Simulation summary

HSE06 predicts that low-temperature orthorhombic NaCN (space group Pmmn) has a theoretical Eg (direct) of 7.078 eV.
HSE06 gives a (110) slab of C3GeSi4 (space group #26) (t_film = 8.6 Å) a theoretical Eg (direct) of 1.784 eV.
HSE06 predicts that a (110) slab of As2In3Sb (space group #36) (t_film = 8.6 Å) has a theoretical Eg (direct) of 1.596 eV.
GW (G₀W₀@r²SCAN) gives a (100) slab of S3Sr (space group #113) (t_film = 10.0 Å) a theoretical Eg (direct) of 3.316 eV.
r²SCAN+D3(BJ)-ATM predicts that a (101) slab of alpha-AlH4Na (t_film = 9.0 Å) has a theoretical Eg (direct) of 5.225 eV.
HSE06 predicts that Ca2O3Zn (space group #36) has a theoretical Eg (direct) of 4.172 eV.
Experiment gives bulk IO2PbSb (alloy, I4/mmm) a band gap of 2.48 eV (UV/Vis diffuse reflectance). HSE06 gives a (100) slab of IO2PbSb (space group #63) (t_film = 5.7 Å) a theoretical Eg (direct) of 2.425 eV.
Experimentally, bulk Bi2SeTe2 (kawazulite, rhombohedral tetradymite-type, R-3m) has a band gap of 0.3 eV (single crystal, 295 K, infrared reflectance with Kramers-Kronig analysis). TM gives a (010) slab of Bi2SeTe2 (space group #11) (t_film = 10.8 Å) (remark: doubtful: the cell's symmetry or starting geometry may have kept it from a lower structure) a theoretical Eg (direct) of 0.512 eV.
In the lab, bulk CaO (phase not stated) shows a smallest direct gap of 6.88 eV (2 K, at X). HSE06 gives the (0001) surface of CaO (space group P63/mmc) (9.5 Å film) a theoretical Eg (direct) of 4.282 eV.
HISS predicts that a (010) slab of GeHfO8Ti2 (space group #71) (t_film = 9.7 Å) has a theoretical Eg (direct) of 3.842 eV.
HSE12 gives a (11-20) slab of Ga3N2P (space group #156) (t_film = 5.1 Å) a theoretical Eg (direct) of 2.221 eV.
r2SCAN predicts that a (11-20) slab of Br6CdCsSc (space group #149) (t_film = 3.5 Å) has a theoretical Eg (direct) of 3.615 eV.